Simulation summary

Within DFT-PBEsol, trigonal HfMoCN [#156] ((0001) in-plane biaxial strain of +1.5%) is found to have an ε_⊥ (normal to the (0001) plane) of -0.825 %.
Within HSEsol, orthorhombic BiOBr (bismuth oxybromide) [#62] is found to have a theoretical E_g^dir of 3.754 eV. In experiments on BiOBr (P4/nmm), the smallest direct gap is 3.0 eV (293 K, optical absorption).
LaGe2TaO8 [I-4m2] was studied in B3LYP, where its theoretical energy band gap equals 4.93 eV.
Li2PdH4 [I4/mmm] (+3% biaxial strain in the (001) plane) was studied in DFT-PBE, where its unit-cell parameter a equals 4.985 Å, its lattice parameter c equals 5.629 Å, its D_calc equals 2.952 g/cm^3, its avg. NN distance r_NN equals 1.824 Å, its minimum first-shell coordination distance d_min of Pd equals 1.650 Å and its largest Pd–ligand distance in the first coordination shell equals 1.650 Å.
A sheet of AgBiCl4 was studied in DFT-PBEsol, where its electron affinity χ equals 4.58 eV.
trigonal GaSc2N3 [#164] was studied in PET-MAD-S 1.6+D3(BJ) (machine-learned potential), where its ΔH_f equals -1.62 eV/atom.
wurtzite CdTe [P63mc] was studied in DFT-PBE (remark: without LO-TO splitting), where its highest Γ-point phonon frequency equals 135 1/cm. Experimentally, CdTe (F-43m) has a highest zone-centre phonon of 141 cm⁻¹ (Raman scattering).
Within DFT-PBEsol, tetragonal ordered PbS0.5Se0.5 [#129] (ε_[001] = -2.4%, uniaxial) (remark: doubtful: the gap is so narrow that the bands may be crossed or inverted) is found to have a theoretical E_g^dir of 0.074 eV. Experimentally, unstrained PbS0.5Se0.5 (alloy, Fm-3m) has a band gap of 0.33 eV (300 K).
Within PET-OMat-S (machine-learned potential), ErNi4Ag [F-43m] (-1.5% biaxial strain in the (001) plane) is found to have an E_strain of 4.446 meV atom⁻¹ and an avg. in-plane stress (+ = tension) of -3.494 GPa.
Within PET-OMat-S (machine-learned potential), L12 Pt3Fe (remark: not the ground state) is found to have a lowest Γ-point phonon frequency excluding acoustic modes (imaginary reported as negative) of 104.3 1/cm.
Within MACE-MPA-0 (machine-learned potential), cubic NbWMoNi [#216] is found to have a lowest Γ-point phonon frequency excluding acoustic modes (imaginary reported as negative) of 117.6 1/cm.
modified spinel magnesium orthosilicate (ε_[001] = +0.5%, uniaxial) was studied in DFT-PBEsol, where its V/N equals 9.7 Å³ per atom. When unstrained Mg2SiO4 (Imma) is measured, the volume is 9.61 Å³/atom (diffraction).
TaNb5P6 [Imm2] (-2.4% biaxial strain in the (010) plane) was studied in DFT (LDA), where its DOS near E_F (about ±0.4 eV) equals 0.243 states/eV per atom.
monoclinic CoNiGeSi [#4] (ε_[010] = +3.6%, uniaxial) was studied in DFT-PBEsol, where its DOS near E_F (about ±0.2 eV) equals 0.499 states/eV per atom.
Within revPBE, orthorhombic WTiO4 [#65] ((001) in-plane biaxial strain of -0.75%) is found to have a theoretical energy band gap of 0.00 eV.
orthorhombic Pb5ZnS4Se2 [#38] was studied in DFT (LDA), where its V/N equals 24.5 Å³ per atom.
Sc3AlN4 [Pm-3m] was studied in DFT-PBE, where its K_0 equals 203 GPa.
Within DFT (LDA), tetragonal CuSe (copper(II) selenide) [#129] is found to have a V/N of 17.9 Å³ per atom. Measurements on CuSe (P63/mmc) find a volume of 19.31 Å³/atom (diffraction).
An atomically thin sheet of BiSbSTe2 (+4.5% equibiaxial in-plane strain) was studied in DFT-PBE, where its lowest Γ-point phonon frequency excluding acoustic modes (imaginary reported as negative) equals 37.29 1/cm.
Within DFT-PBE, tetragonal MnFeNi6 [#123] is found to have a unit-cell parameter a of 3.559 Å, a lattice parameter c of 7.115 Å, a D_calc of 8.531 g/cm^3, an avg. NN distance r_NN of 2.500 Å, a minimum first-shell coordination distance d_min of Ni of 2.494 Å and a largest Ni–ligand distance in the first coordination shell of 2.538 Å.
monoclinic Ti3PdSi4 [#6] ((001) in-plane biaxial strain of -2%) was studied in DFT (r2SCAN) (remark: doubtful: the cell may not be fully relaxed), where its lattice parameter c equals 6.747 Å, its minimum first-shell coordination distance d_min of Pd equals 2.421 Å, its largest Pd–ligand distance in the first coordination shell equals 2.969 Å and its ε_⊥ (normal to the (001) plane) equals 3.049 %.
V2AlC MAX phase [P63/mmc] was studied in DFT-PBE, where its DOS near E_F (about ±0.2 eV) equals 0.557 states/eV per atom.
Within DFT (r2SCAN), Ag2CuSn [Pm] is found to have a DOS near E_F (about ±0.2 eV) of 0.262 states/eV per atom.
cubic BaTiO3 [Pm-3m] (+5.4% shear strain between [001] and [110]) was studied in WC, where its theoretical energy band gap equals 1.58 eV. As measured, unstrained BaTiO3 (Pm-3m) has a band gap of 3.41 eV (thermal gap from high-temperature equilibrium conductivity (above 600 C), conductivity minimum vs PO2).